Computed values

When CuPt-ordered In0.5Ga0.5As(11-20) surface (slab thickness = 8.3 Å) is calculated with PBEsol, the E_vac − E_CBM is 3.95 eV.

We ran PBE on the (100) facet of yttrium nickel phosphide (YNi2P2) [I4/mmm, tetragonal] (slab thickness = 3.8 Å) and found that its density of electronic states g(E) within roughly 0.2 eV on either side of the Fermi level is 0.661 states/eV per atom.

We ran RPBE on TiGeSi [F222, orthorhombic] (remark: doubtful: it includes the strain energy of another functional's geometry) and found that its ΔH_f is -0.42 eV atom⁻¹.

When ordered CdS0.5Se0.5 [Cm, monoclinic] is calculated with SevenNet-0 (machine-learned potential), the atomic volume is 28.1 A^3/atom.

We ran PBE on Br substituting for Te (next to 2 Bi and 1 Sb) in a sheet of BiSbSeTe2 (1 in 8) and found that its lattice parameter a is 4.273 Å, its unit cell dimension b is 7.576 Å, its z_max − z_min of the atomic positions is 7.147 Å, its mean dopant-site bond length (CN = 3) is 3.082 Å and its per-atom area change ΔA/A_0 is 1.793 %.

When alpha-WO3 [P4/ncc, tetragonal] is calculated with r2SCAN, the lattice parameter a is 5.221 Å, the unit-cell parameter c is 7.946 Å, the density is 7.110 g/cm3, the nearest-neighbor distance averaged over all atoms is 1.818 Å and the shortest interatomic distance d_min is 1.739 Å. As measured, WO3 (P4/ncc) has a = 5.288, c = 7.863 Å (diffraction). As measured, WO3 (P21/c) has a density of 7.13 g/cm³.

When Mg(311) surface [Fm-3m, cubic] (slab thickness = 9.5 Å) is calculated with WC, the electron work function is 3.70 eV. Measurements on Mg (P63/mmc) find a work function of 3.7 eV (in vacuum).

When the (11-20) surface of Ti2CSn MAX phase [P63/mmc] (4.8 Å film) is calculated with r2SCAN (remark: doubtful: it includes the strain energy of another functional's geometry), the surface energy γ is 2.08 J/m^2.

We ran PET-OMAD-S (machine-learned potential) on RhTe2 [Pnnm] and found that its atomic volume is 23.6 A^3/atom. Measurements on RhTe2 (Pa-3) find a volume of 22.27 Å³/atom (diffraction).

We ran PBEsol on a neutral N vacancy (site 4 of 6) in GaAlN2 [Cm] (36-atom cell) (remark: doubtful: the moment doesn't fit the electron count, so bands are partly filled on this k-mesh) and found that its net spin magnetization integrated over the cell is 0.558 μ_B and its maximum spin magnetic moment on a single atom is 0.019 μ_B.

We ran LDA on the (11-20) surface of In2NP [P3m1] (9.7 Å film) (remark: doubtful: it includes the strain energy of another functional's geometry) and found that its surface energy γ is 0.53 J/m^2.

When theta-Al2O3(100) surface (slab thickness = 5.7 Å) is calculated with PBE, the E_vac − E_CBM is 2.78 eV. In the lab, Al2O3 (phase not stated) shows an electron affinity of 1.92 eV.